Calculated properties

In4NP2As (P3m1) by DFT-HSE06 → volume 23.6 Å³/atom
Ca2Zn3S4Te (R3m) by PET-OMAD-S (machine-learned potential) → volume 24.6 Å³/atom
monoclinic AlGa<sub>3</sub>TiO<sub>8</sub> (No. 8) by DFT-r2SCAN → volume 10.9 Å³/atom
monoclinic Mg<sub>2</sub>Zn<sub>3</sub>CdSe<sub>2</sub>Te<sub>4</sub> (No. 5) by PET-OMat-S (machine-learned potential) → volume 29.9 Å³/atom
orthorhombic AuGa (No. 62) by DFT-r2SCAN → volume 17.7 Å³/atom; vs experiment: volume = 17.14 Å³/atom (diffraction)
tetragonal SrAg<sub>2</sub>P (No. 119) by PET-OMat-S (machine-learned potential) → volume 24.4 Å³/atom
monoclinic PbO<sub>2</sub> (No. 12), at 12 GPa by DFT-r2SCAN → volume 11.8 Å³/atom; vs experiment: PbO2 (P42/mnm) at ambient pressure: volume = 13.88 Å³/atom (diffraction)
1T-PtS<sub>2</sub> by rev-vdW-DF2 → volume 18.6 Å³/atom; vs experiment: volume = 18.26 Å³/atom (diffraction)
LaCuGa3 (Fmm2) by DFT-r2SCAN → volume 19.1 Å³/atom; vs experiment: LaCuGa3 (I4mm): volume = 19.17 Å³/atom (293 K, diffraction)
monoclinic Mg<sub>3</sub>ZnO<sub>4</sub> (No. 12) by DFT-PBEsol → volume 9.4 Å³/atom
rhombohedral GeSbSe<sub>3</sub> (No. 148), +0.5% uniaxial strain along [1-100] by DFT (LDA) → volume 25.1 Å³/atom
tetragonal KAuO (No. 139) by r2SCAN+rVV10 → volume 21.0 Å³/atom
orthorhombic Sr<sub>3</sub>Fe<sub>2</sub>O<sub>5</sub> (No. 71), at 6 GPa by DFT-PBEsol (remark: doubtful) → volume 12.8 Å³/atom
KMgAuSe2 (P2/c) by MS1 → volume 28.3 Å³/atom
cubic RhAsS (No. 198) by DFT-PBEsol → volume 15.9 Å³/atom
MgHg3Te4 (P-43m) by PBEsol+D3 → volume 33.6 Å³/atom
trigonal Pb<sub>2</sub>SnSTe<sub>2</sub> (No. 156), -0.8% biaxial strain in the (0001) plane by vdW-DF3-opt2 → volume 30.5 Å³/atom
rhombohedral GeSbTe<sub>3</sub> (No. 160), -1.6% uniaxial strain along [1-100] by rVV10 → volume 31.7 Å³/atom
tetragonal SrScAg<sub>5</sub> (No. 119) by r2SCAN+D3(BJ)-ATM → volume 20.9 Å³/atom
tetragonal Sc<sub>6</sub>CuAuIn<sub>4</sub> (No. 139), +1.5% biaxial strain in the (001) plane by r2SCAN+D3(BJ)-ATM → volume 20.9 Å³/atom
tetragonal LaTiPt<sub>2</sub>Zn (No. 119), +0.75% biaxial strain in the (100) plane by SevenNet-l3i5 (machine-learned potential) → volume 20.1 Å³/atom
trigonal PtAs (No. 164) by rMS-RPBEl → volume 19.3 Å³/atom
2H beta-GaSe by PET-OMat-S+D3(BJ) (machine-learned potential) → volume 24.3 Å³/atom; vs experiment: volume = 24.24 Å³/atom (diffraction)
trigonal HgZn<sub>2</sub>S<sub>2</sub>Te (No. 156) by DFT-r2SCAN → volume 24.6 Å³/atom
cubic BeCuP (No. 216) by MACE-MPA-0+D3(BJ) (machine-learned potential) → volume 12.2 Å³/atom
tetragonal BiAlO<sub>3</sub> (No. 99) by mBEEF → volume 12.0 Å³/atom
monoclinic TeSe<sub>2</sub> (No. 12) by optB88-vdW → volume 28.7 Å³/atom
monoclinic SrPdO<sub>3</sub> (No. 12) by vdW-DF → volume 14.4 Å³/atom
trigonal InAlN<sub>2</sub> (No. 156), at 4 GPa by OFR2 → volume 12.6 Å³/atom
orthorhombic FrK<sub>4</sub>Br<sub>5</sub> (No. 71) by mBEEF → volume 40.1 Å³/atom
Na2Sb2STe2Se (P1) by PET-OMAD-S (machine-learned potential) → volume 28.9 Å³/atom
ZrNi6Al (P4/mmm), at 16 GPa by MACE-MPA-0 (machine-learned potential) → volume 11.4 Å³/atom